Q: What does PBEsol give for AgF (P63/mmc) (remark: without LO-TO splitting)?
A: The highest zone-center phonon is 328 cm-1.

Task: estimate the PBEsol result for Sc2AgGa3 (P3m1) (remark: without LO-TO splitting).
Answer: highest zone-center phonon 241 cm-1

Task: estimate the HSE06 result for scandium(III) sulfide (C2/m, monoclinic) (remark: without LO-TO splitting).
Answer: highest zone-center phonon 364 cm-1

Task: estimate the r2SCAN result for Ca2Y2AgAuTe6 (Amm2, orthorhombic) (+2% biaxial strain in the (001) plane) (remark: without LO-TO splitting).
Answer: highest zone-center phonon 176 cm-1

Q: What does PBEsol give for ordered RbNa0.5Li0.5Se (P-4m2, tetragonal) (remark: without LO-TO splitting)?
A: The highest zone-center phonon is 282 cm-1.

Task: estimate the r2SCAN result for CaCo2Si2 (I4/mmm, tetragonal) (+2% uniaxial strain along [110]) (remark: without LO-TO splitting).
Answer: highest zone-center phonon 393 cm-1

Q: What does PBEsol give for akimotoite (magnesium metasilicate) (R-3, rhombohedral) (+4.5% shear strain between [11-20] and [0001]) (remark: without LO-TO splitting)?
A: The highest zone-center phonon is 797 cm-1.
Measurements on unstrained MgSiO3 (R-3) find a highest zone-centre phonon of 802 cm⁻¹ (powder, 293 K, Raman spectroscopy).

Q: What does PET-MAD-S 1.6 (machine-learned potential) give for ordered In0.5Ga0.5Sb (P3m1, trigonal) (remark: without LO-TO splitting)?
A: The highest zone-center phonon is 216 cm-1.

Task: estimate the AM05 result for Zr2AgCd (P4/mmm, tetragonal) (remark: without LO-TO splitting).
Answer: highest zone-center phonon 186 cm-1

Q: What does PBEsol give for KInSe2 (P-3m1, trigonal) (on the lattice of KScSe2) (remark: without LO-TO splitting)?
A: The highest zone-center phonon is 205 cm-1.

Task: estimate the r2SCAN result for BaNiSn3 (I4mm) (+1% biaxial strain in the (001) plane) (remark: without LO-TO splitting).
Answer: highest zone-center phonon 189 cm-1

Task: estimate the HSE06 result for ordered CuAlSe0.5S1.5 (C2, monoclinic) (+2% uniaxial strain along [010]) (remark: without LO-TO splitting).
Answer: highest zone-center phonon 435 cm-1